Simulation summary

ordered Cd0.2Zn0.8S0.4Se0.6 (R3m, rhombohedral) was studied in PBEsol, where its volume equals 22.2 Å³/atom. Cd4As3P5 (P1) was studied in PET-OMat-S+D3(BJ) (machine-learned potential), where its volume equals 24.6 Å³/atom. Within PBEsol, Al6PAs5 (R3) is found to have a volume of 22.5 Å³/atom. vacancy-ordered double perovskite Cs2SnCl6 was studied in MACE-MPA-0 (machine-learned potential), where its volume equals 34.6 Å³/atom. Experimentally, it has a volume of 30.97 Å³/atom (diffraction). Within WC, β-CuCNS (R3m, rhombohedral) ((10-10) plane strained biaxially by -2%) is found to have a volume of 16.8 Å³/atom. Measurements on unstrained CuCNS (Pbca) find a volume of 16.53 Å³/atom (diffraction). CuScF4 (P-43m, cubic) (under 4 GPa pressure) was studied in PBEsol, where its volume equals 14.7 Å³/atom. HfPdBi (P-62m) was studied in AM05, where its volume equals 20.6 Å³/atom. Within r2SCAN, MgIn2Se2S2 (C2, monoclinic) is found to have a volume of 27.0 Å³/atom. Ti3TaAl2N2 (P-3m1, trigonal) (-1% axial strain in the [11-20] direction) was studied in r2SCAN, where its volume equals 13.2 Å³/atom. MoCo4Al5 (P4/mmm, tetragonal) ((001) plane strained biaxially by +1.2%) was studied in PET-OMat-S (machine-learned potential), where its volume equals 12.4 Å³/atom. MgCN2 (R-3m, rhombohedral) ((11-20) plane strained biaxially by -1%) was studied in MACE-MPA-0 (machine-learned potential), where its volume equals 11.4 Å³/atom. RbZnSeH (R-3m, rhombohedral) was studied in PET-OMAD-S (machine-learned potential), where its volume equals 22.5 Å³/atom. Within r2SCAN+rVV10, In4Ga3P6Sb (R3m) is found to have a volume of 24.3 Å³/atom. C5H14ClN3 (P2_1/c, monoclinic) (under 2 GPa pressure) was studied in PET-OMAD-S+D3(BJ) (machine-learned potential), where its volume equals 7.3 Å³/atom. In experiments on C5H14ClN3 (P21/c) at ambient pressure, the volume is 8.96 Å³/atom (143 K, diffraction). BeMg3TeS3 (Amm2) was studied in PBEsol, where its volume equals 22.5 Å³/atom. Ag2Al (Pmmn) (-1.5% biaxial strain in the (001) plane) was studied in EAM (force field), where its volume equals 16.6 Å³/atom. Co2Cu3Pt3 (Pm, monoclinic) was studied in PBEsol, where its volume equals 12.7 Å³/atom. LaFeIrAsP (C222) was studied in HISS, where its volume equals 17.3 Å³/atom. ordered CaNiSi0.75Ge0.25 (R3, rhombohedral) ((0001) plane strained biaxially by +1.5%) was studied in SevenNet-0 (machine-learned potential), where its volume equals 19.9 Å³/atom. Within PET-OMat-S (machine-learned potential), ZnNi3S4 (P-43m, cubic) is found to have a volume of 16.6 Å³/atom. Within MACE-MPA-0+D3(BJ) (machine-learned potential), ordered Sn0.5Si0.5O2 (P6_3, hexagonal) is found to have a volume of 19.0 Å³/atom. Within BEEF-vdW, NbV4Au5 (P4/mmm, tetragonal) is found to have a volume of 16.2 Å³/atom. ordered ZnGeP0.5As1.5 (P1, triclinic) (P1 ordered phase) was studied in PBEsol, where its volume equals 21.8 Å³/atom. Within r2SCAN, ordered Ca0.5Sr0.5VO3 (I-42m, tetragonal) (under 4 GPa pressure) is found to have a volume of 10.8 Å³/atom.